Experimentally, unstrained InP (F-43m) has a volume of 25.41 Å³/atom (diffraction). We ran DFT (PBEsol) on zinc-blende indium phosphide (-0.75% strain applied along the [001] axis) and found that its volume is 25 Å³/atom.